perovskite F3KZn (space group Pm-3m); HSE06; average volume per atom 13.6 Å3/atom [lab value: volume 13.29 Å³/atom (diffraction)]
HfZn3Zr2 (space group P4/mmm); HISS; near-Fermi-level density of states (DOS, window half-width ≈ 0.2 eV) 0.194 states/eV per atom